r2SCAN predicts that the (100) surface of Ca2Au2Pb (space group P4/mbm) (11.9 Å film) (remark: doubtful) has a density of states within about 0.2 eV of the Fermi level of 0.463 states/eV per atom.

LDA predicts that the (101) surface of RhPt (space group P4/mmm) (20.3 Å film) (remark: doubtful: it includes the strain energy of another functional's geometry) has a surface energy of 2.34 J/m².

r2SCAN+rVV10 predicts that a 2D slab of MoSe$_{2}$ (space group No. 11) (number of layers: 1) (remark: doubtful: the k-mesh, or the interpolation on it, may be too coarse) has a work function of 5.32 eV. When MoSe2 (hexagonal monolayer, P63/mmc) is measured, the work function is 4.35 eV (monolayer, film, 300 K, UPS).

SevenNet-0 (machine-learned potential) gives neutral V$_{\mathrm{Ti}}$ in ordered Zr$_{0.5}$Ti$_{0.5}$C (space group No. 166) (28-atom simulation cell, with respect to the elemental phases) a defect formation energy of 7.73 eV.

PBE gives a (11$\bar{2}$0)-oriented surface of ordered Cd$_{0.5}$Zn$_{0.5}$O (space group No. 160) (thickness t = 5.1 Å) an electron affinity of 4.61 eV.

rev-vdW-DF2 gives a (100)-oriented surface of LiAuO (space group No. 139) (thickness t = 4.6 Å) (remark: doubtful: it includes the strain energy of another functional's geometry) a surface energy of 1.68 J/m².

r2SCAN+D3(BJ) gives a (010)-oriented surface of ordered Sc$_{0.75}$Al$_{0.25}$N (space group No. 12) (thickness t = 7.7 Å) (remark: doubtful: it includes the strain energy of another functional's geometry) a surface energy of 3.27 J/m².

PBE predicts that a (10$\bar{1}$0)-oriented surface of Fe$_{2}$Si (space group No. 164) (thickness t = 10.2 Å) has a work function of 4.60 eV.